Computed values

[DFT (r2SCAN)] BaCaTi2O6 (space group Pmm2): net magnetic moment = 0.00 μB/atom
[r²SCAN+rVV10] La2Mg7 (space group R-3m): net magnetic moment = 0.00 μB/atom
[vdW-DF3-opt2] In₃Se₄ (space group P3̄m1): net magnetic moment = 0.00 μB/atom
[DFT (r2SCAN)] CoNiPt2 (space group P4/mmm): net magnetic moment = 0.93 μB/atom
[DFT (r2SCAN)] AgPt₁₆Y₁₅P₁₆ (space group Fmm2): net magnetic moment = 0.00 μB/atom
[r²SCAN+rVV10] Rb₃As₂Cl₉ (space group Pnma): net magnetic moment = 0.00 μB/atom
[DFT (r2SCAN)] NbCu₂KS₄ (space group Ama2): net magnetic moment = 0.00 μB/atom
[DFT (r2SCAN)] antiperovskite RhFe₃N (space group Pm3̄m): net magnetic moment = 1.92 μB/atom; vs observed: net moment = 1.66 μB/atom (from the saturation magnetisation)
[DFT (r2SCAN)] RuMnAs₄ (space group P2/m): net magnetic moment = 0.00 μB/atom
[DFT (r2SCAN)] orthorhombic Zr₃N₄: net magnetic moment = 0.00 μB/atom
[DFT (PBEsol)] Ti₃HfC₄ (space group Pm3̄m): net magnetic moment = 0.00 μB/atom
[DFT (r2SCAN)] Ru₁₅ZrY₁₆O₄₈ (space group P1̄) (remark: the magnetic order is undecided): net magnetic moment = 0.17 μB/atom
[r²SCANh] ZnSr₁₅Ge₁₆O₄₈ (space group Cm): net magnetic moment = 0.00 μB/atom
[r²SCAN+D4] TaTeS (space group P2₁/m): net magnetic moment = 0.00 μB/atom
[r²SCAN+rVV10] CaSrI₄ (space group P2/m): net magnetic moment = 0.00 μB/atom
[DFT (r2SCAN)] Ce₃Si₄ (space group Immm): net magnetic moment = 0.26 μB/atom
[DFT (PBEsol)] Pt₃Si₂ (space group Cmcm): net magnetic moment = 0.00 μB/atom
[r²SCAN+rVV10] Ga₃CoSm₂ (space group Pmm2) (remark: 4f moments left out): net magnetic moment = 0.00 μB/atom
[r²SCAN+rVV10] Th₅AsSe₄ (space group Immm): net magnetic moment = 0.00 μB/atom
[DFT (r2SCAN)] GaCe₃N (space group Pm3̄m) (remark: the magnetic order is undecided): net magnetic moment = 0.53 μB/atom
[DFT (r2SCAN)] IrPt₃₁S₃₂ (space group Immm): net magnetic moment = 0.00 μB/atom
[vdW-DF-cx] Bi4GeS7 (space group C2/m): net magnetic moment = 0.00 μB/atom
[r²SCAN+rVV10] TaAg₃Se₂S₂ (space group C2): net magnetic moment = 0.00 μB/atom
[DFT (r2SCAN)] TaAu₄SrBa₈O₁₆ (space group P1) (remark: the magnetic order is undecided): net magnetic moment = 0.03 μB/atom